1. Li$_2$TlAlSe$_4$ (I$\bar{4}$), -3% biaxial strain in the (001) plane, other dimensions held: HSE calculated energy gap 2.46 eV
2. CaSn2S3 (I4/mmm), +1.5% uniaxial strain along [100]: GGA-PBEsol calculated energy gap 0.00 eV
3. Cr$_6$AlSi (P4/mmm): optB88-vdW (remark: doubtful) calculated energy gap 0.00 eV
4. TiGa$_2$Al$_3$ (P$\bar{4}$m2): LDA calculated energy gap 0.00 eV
5. CoO (cobalt(II) oxide) (Cmc2$_1$): HSE (remark: doubtful: it relaxed to a cell whose proportions differ from the given one's by over 8%) calculated energy gap 2.15 eV
6. Ta$_5$Mo$_2$ (I4/mmm): HSE calculated energy gap 0.00 eV
7. SrBaNBr (R$\bar{3}$m): DD-PBE0 calculated energy gap 2.86 eV
8. Rb$_2$K$_2$Na$_4$Se$_3$S (I4mm): HSE calculated energy gap 3.02 eV
9. NaBiS$_2$ (sodium bismuth sulfide) (R$\bar{3}$m), on the lattice of CuBiS2: WC calculated energy gap 0.58 eV; vs lab value: NaBiS2 (alloy, Fm-3m): band gap = 1.4 eV (nanostructure, optical absorption)
10. K2PtS2 (Cmc21): HSE calculated energy gap 2.45 eV
11. Ca$_3$Sc$_2$O$_6$ (I4/mmm), at 6 GPa: MN12-SX calculated energy gap 4.33 eV
12. ilmenite-type zinc metasilicate, -1.5% uniaxial strain along [1-100]: HSE calculated energy gap 5.95 eV
13. CsRbCdCa2O4 (Cm): DD-RSH-CAM calculated energy gap 4.23 eV
14. Sn$_2$Sb$_2$Te$_5$ (P$\bar{3}$m1): HSE calculated energy gap 0.48 eV
15. Ba$_2$H$_2$AtCl (P4mm): optB88-vdW calculated energy gap 3.25 eV
16. Ga3AlNAs3 (Pmm2): PBEsol0 calculated energy gap 1.50 eV
17. BaCu$_2$As$_2$ (P4/mmm): HSE calculated energy gap 0.00 eV
18. InAl$_2$P$_3$ (Imm2), -1.2% biaxial strain in the (001) plane: r²SCAN calculated energy gap 1.78 eV
19. SnGe$_8$C$_3$ (Pmm2): HSE calculated energy gap 0.00 eV
20. ScIr$_2$Ga$_2$ (I4/mmm): GGA-PBEsol calculated energy gap 0.00 eV
21. Ti4CuGa (I422): WC calculated energy gap 0.00 eV
22. Hf$_2$ZnN (P6$_3$/mmc), at 4.5 GPa: HSE calculated energy gap 0.00 eV
23. 1T-SiTe2 (P-3m1), +1% uniaxial strain along [11-20]: HISS+SOC calculated energy gap 0.00 eV
24. MgCd4Se5 (R3m), -2.4% biaxial strain in the (0001) plane: HISS calculated energy gap 2.12 eV
25. ordered Mg$_{0.5}$Zn$_{0.5}$Sr (Fm$\bar{3}$m), on the lattice of MgLa2Zn: HISS calculated energy gap 0.00 eV
26. L12 niobium trialuminide: HISS+SOC calculated energy gap 0.00 eV; vs lab value: NbAl3 (phase not stated): band gap = 0 eV (metallic, no gap)
27. LaSi$_2$TaO$_8$ (I$\bar{4}$m2): evGW0@PBEsol calculated energy gap 5.13 eV
28. Na$_3$TaSe$_4$ (I$\bar{4}$2m): sX-LDA calculated energy gap 2.63 eV
29. BaNiAs (P-6m2): HSE calculated energy gap 0.00 eV
30. α-Sn (Fd-3m), -1% uniaxial strain along [110]: r²SCAN calculated energy gap 0.00 eV; vs lab value: unstrained Sn (Fd-3m): band gap = 0 eV (at an unstated temperature)
31. BaYAgS2Te (Cmcm): r²SCAN calculated energy gap 1.17 eV
32. BaZrO$_3$ (barium zirconate) (I4/mcm), +3% shear strain between [110] and [001]: PBE0 calculated energy gap 5.36 eV; vs lab value: unstrained BaZrO3 (cubic perovskite, Pm-3m): band gap = 5.3 eV